DFT results

Ag2CdSnS4 (Pm, No. 6), +4.5% strain applied along the [100] axis
functional: PET-OMat-S (machine-learned potential)
V/N: 26 Å³/atom

Cs2LiScCl6 (P-3m1, No. 164)
functional: PET-OMat-S (machine-learned potential)
lowest zone-center optical phonon frequency (negative if imaginary): 30.57 cm^-1

Pt2PdAl (Fmmm)
functional: PBEsol
elastic-constant Debye temperature TD: 299.8 K

B2NP (P-4m2, No. 115), +1% biaxial strain parallel to (001)
functional: PET-OMat-S (machine-learned potential)
total energy per atom referenced to zero strain: 2.665 meV/atom
direction-averaged in-plane stress σip (positive for tension): 4.867 GPa

tungsten trioxide (WO3) (Pbcn, No. 60), -0.5% strain applied along the [100] axis
functional: HSE06
lattice parameter along the a axis: 7.531 angstrom
average nearest-neighbor distance: 1.776 angstrom
average lateral strain: 0.690 %

V3Co4Zn (R-3m), on the lattice of Ti3Co4Zn
functional: r2SCAN
remark: without LO-TO splitting
maximum zone-center phonon frequency (no LO-TO splitting): 255 cm^-1

Ca2CdIBr5 (Cm, No. 8), +1.2% strain applied along the [010] axis
functional: r2SCAN+D3(BJ)
remark: without LO-TO splitting
maximum zone-center phonon frequency (no LO-TO splitting): 235 cm^-1

Cd5ZnTe3SSe2 (Cm, No. 8)
functional: mBEEF
remark: doubtful: it includes the strain energy of another functional's geometry
E_f: -0.6 eV atom⁻¹

CdZn2S3 (I-4m2, No. 119)
functional: r2SCAN
electron effective mass: 0.18 m_0

beryllium oxide (BeO) (Pm-3n, No. 223)
functional: r2SCAN
V/N: 8 Å³/atom
experiment: BeO (P63mc): volume 6.90 Å³/atom (diffraction)

CsRb2KH4 (Cmmm, No. 65)
functional: PBEsol
bulk modulus K: 12 GPa

TaSbO5 (P4/nmm, No. 129)
functional: PBEsol
εs: 31